We ran DFT-r2SCAN on Sc$_{2}$MgCo$_{9}$ in R$\bar{3}$m and found that its average volume per atom is 13.3 Å³ per atom.
When AgHfGe$_{2}$O$_{7}$ in C2 is calculated with DFT-r2SCAN, the average volume per atom is 13.2 Å³ per atom.
When Sc$_{4}$AuGeO in Cmcm is calculated with DFT-r2SCAN, the average volume per atom is 18.3 Å³ per atom.
We ran DFT-r2SCAN on Y$_{3}$Cu$_{2}$Zn in P$\bar{3}$m1 and found that its average volume per atom is 21.4 Å³ per atom.
When calcium metaphosphate in C2/c is calculated with DFT-r2SCAN, the average volume per atom is 13.5 Å³ per atom. In experiments on CaP2O6 (Cc), the volume is 12.78 Å³/atom (273 K, diffraction).
We ran DFT-r2SCAN on Ag$_{5}$Au$_{12}$Al$_{2}$ in Immm and found that its average volume per atom is 17.4 Å³ per atom.
We ran r2SCAN+rVV10 on BaAu2Te2S6 in P-1 and found that its average volume per atom is 30.5 Å³ per atom.
When Y$_{5}$Ag$_{2}$Bi in I4/mcm is calculated with DFT-r2SCAN, the average volume per atom is 27.5 Å³ per atom.
When BaAmVO$_{4}$ in I4mm is calculated with r2SCAN+U, the average volume per atom is 13.9 Å³ per atom.
We ran DFT-r2SCAN on Ni$_{4}$Au$_{2}$Sn$_{7}$ in C2/m and found that its average volume per atom is 19.3 Å³ per atom.
When Ba$_{3}$Au$_{2}$ in P$\bar{3}$m1 is calculated with DFT-r2SCAN, the average volume per atom is 37.8 Å³ per atom.
We ran DFT-r2SCAN on PdCu4Zn4 in I4/mmm and found that its average volume per atom is 12.8 Å³ per atom.